HfTiCoIn [P4mm], -2% strain applied along the [110] axis
functional: DFT (PBEsol)
average Poisson strain: 0.833 %

Pt2FeNi2Si2 [C2/m], spiral magnetic structure, 120° turn angle
functional: DFT-LDA
largest on-site spin moment: 1.297 μ_B

Al3B2P3As2 [R3m]
functional: r2SCAN meta-GGA
unit-cell edge length a: 3.669 Å
cell length c: 45.77 Å
D_calc: 3.224 g/cc
average nearest-neighbour interatomic distance: 2.182 Å

VPd5Te [P4/mmm], +1.5% strain applied along the [001] axis
functional: DFT (PBEsol)
average Poisson strain: -0.556 %

NaAg2AlF6 [Fm-3m], at 3 GPa
functional: PBEsol+D3(BJ)
electron band mass: 0.45 m₀

InAl2Sb3 [Imm2], +1.5% shear strain between [010] and [100]
functional: PBE0@PBE
computed bandgap energy: 1.97 eV

Sn2CdO2I2 [C2/m]
functional: HSE06 hybrid DFT
computed minimum direct energy gap: 2.529 eV

Bi2SeTe2 [R3m]
functional: PET-OMat-S (machine-learned potential)
remark: doubtful: it includes the strain energy of another functional's geometry
E_f: -0.28 eV atom⁻¹
experiment: Bi2SeTe2 (R-3m): formation enthalpy -112 kJ/mol

cubic antiperovskite Ca3SnO, +0.75% strain applied along the [111] axis
functional: HSE06 hybrid DFT
computed minimum direct energy gap: 0.457 eV
energy relative to the unstrained structure: 0.436 meV per atom
uniaxial stress σ (positive in tension): 0.973 GPa

moganite (SiO2) [C2/c]
functional: r2SCAN meta-GGA
volume per atom: 12.6 Å3/atom
experiment: volume 12.67 Å³/atom (298 K, diffraction)

n-butane (C4H10), biaxially strained by -1.2% in the (001) plane
functional: HSE06+BSE
EB of the lowest-lying direct exciton: 1.890 eV
photon energy of the first optically allowed exciton resonance: 7.259 eV
n_BSE(589 nm): 1.644

CaCuO2 [Cmmm], biaxially strained by -3% in the (010) plane
functional: DFT-LDA
near-Fermi-level density of states (DOS, window half-width ≈ 0.2 eV): 0.266 states/eV per atom

NbRu2Al3 [P4/mmm], +2.25% shear, axes [001] and [100]
functional: TPSS
near-Fermi-level density of states (DOS, window half-width ≈ 0.2 eV): 0.705 states/eV per atom

MgHCl [P63/mmc], (11-20) plane strained biaxially by +2.25%, remaining dimensions unchanged
functional: GLLB-SC
harmonic average of the effective mass of holes over crystal directions: 1.125 m₀

Y2Fe2In [Cmmm], -1.6% biaxial strain in the (010) plane
functional: r2SCAN meta-GGA
maximum distance from Fe to its first-shell neighbors: 2.083 Å
out-of-plane strain normal to (010): 1.667 %

ordered Sb2Se0.5Te2.5 [Imm2], under 1.5 GPa
functional: r2SCAN meta-GGA
unit-cell edge length a: 4.280 Å
cell length b: 6.200 Å
cell length c: 22.62 Å
D_calc: 6.661 g/cc
average nearest-neighbour interatomic distance: 3.009 Å
d_min(Se–first shell): 2.915 Å

ZrSeTe [I212121]
functional: GW (G0W0@r2SCAN)
energy at which optical absorption first reaches 10 per micrometre: 2.660 eV
R(589 nm): 23.02 %
refractive index n (λ = 589 nm): 2.845
imaginary part of the refractive index at 589 nm: 0.000
refractive index n (λ = 193 nm): 1.418
imaginary part of the refractive index at 193 nm: 1.490

lanthanum disilicate (La2Si2O7) [C2/m], under 10 GPa
functional: r2SCAN meta-GGA
volume per atom: 13.3 Å3/atom
experiment: La2Si2O7 (P-1) at ambient pressure: volume 13.17 Å³/atom (diffraction)

Ga3NAs2 [I-4m2]
functional: r2SCAN meta-GGA
volume per atom: 18.4 Å3/atom

Pb2HgS3 [Immm]
functional: r2SCAN meta-GGA
unit-cell edge length a: 4.088 Å
cell length b: 5.963 Å
cell length c: 12.22 Å
D_calc: 7.926 g/cc
average nearest-neighbour interatomic distance: 2.817 Å

Ca3FeNb2O9 [P-3m1], under 3 GPa
functional: DFT (PBEsol)
remark: doubtful: the run may have ended in a false, metastable or unconverged electronic or spin state
near-Fermi-level density of states (DOS, window half-width ≈ 0.4 eV): 0.165 states/eV per atom
electron spin polarization in an energy window around EF: -75.55 %
largest on-site spin moment: 3.552 μ_B

ZrIrSi [P-62m]
functional: vdW-DF-C09
remark: doubtful: it includes the strain energy of another functional's geometry
E_f: -1.13 eV atom⁻¹

Pt7Ge [Fm-3m]
functional: DFT (PBEsol)
near-Fermi-level density of states (DOS, window half-width ≈ 0.2 eV): 1.085 states/eV per atom
Hill shear modulus: 56.94 GPa
VRH Young's modulus: 159.2 GPa
C11: 323.9 GPa
C12: 228.9 GPa
C44: 64.30 GPa

Zr3Ti2Si3 [Cmcm]
functional: PET-OMat-S (machine-learned potential)
Hill shear modulus: 66.27 GPa
VRH Young's modulus: 169.4 GPa
Poisson's ratio (Voigt–Reuss–Hill average): 0.278
polycrystalline longitudinal sound velocity: 6.419 km/s
transverse elastic wave velocity in the polycrystal: 3.557 km/s
Debye temperature from elastic constants: 450.3 K

Zr4CuIn3 [P4/mmm]
functional: DFT (PBEsol)
volume per atom: 20.1 Å3/atom

Au2Co2TeO6 [C2/m], biaxially strained by +1.5% in the (010) plane
functional: HSE06 hybrid DFT
largest on-site spin moment: 2.713 μ_B

Au2Cu3NiSn2 [Amm2]
functional: DFT (PBEsol)
near-Fermi-level density of states (DOS, window half-width ≈ 0.2 eV): 0.405 states/eV per atom
Hill shear modulus: 26.66 GPa
VRH Young's modulus: 74.93 GPa
Poisson's ratio (Voigt–Reuss–Hill average): 0.405
polycrystalline longitudinal sound velocity: 3.746 km/s
transverse elastic wave velocity in the polycrystal: 1.496 km/s

wurtzite magnesium selenide, uniaxial strain ∥ [1-100]: -2.25%, transverse dimensions constant
functional: GW (G0W0@PBE)
computed minimum direct energy gap: 4.286 eV
experiment: unstrained MgSe (zinc blende, F-43m): band gap 4.05 eV (300 K)

Pd2B [I4/mcm]
functional: r2SCAN meta-GGA
near-Fermi-level density of states (DOS, window half-width ≈ 0.2 eV): 0.367 states/eV per atom

calcite-type ferric borate, +1% strain applied along the [0001] axis
functional: DFT (PBEsol)
harmonic average of the effective mass of holes over crystal directions: 0.854 m₀
largest on-site spin moment: 3.812 μ_B
energy relative to the unstrained structure: 0.506 meV per atom
uniaxial stress σ (positive in tension): 1.851 GPa
experiment: unstrained FeBO3 (R-3c): ordered moment 4.7 μB (for Fe, at 77 K)

Sr2Rh4NiP3 [P-4m2], biaxially strained by +1% in the (100) plane
functional: DFT (PBEsol)
magnetic moment per atom: 0.04 μ_B/atom

Y3ScGa2Se6 [Cm], biaxially strained by +0.8% in the (100) plane
functional: r2SCAN meta-GGA
unit-cell edge length a: 6.951 Å
cell length b: 12.16 Å
cell length c: 7.356 Å
D_calc: 5.212 g/cc
average nearest-neighbour interatomic distance: 2.822 Å
d_min(Ga–first shell): 2.895 Å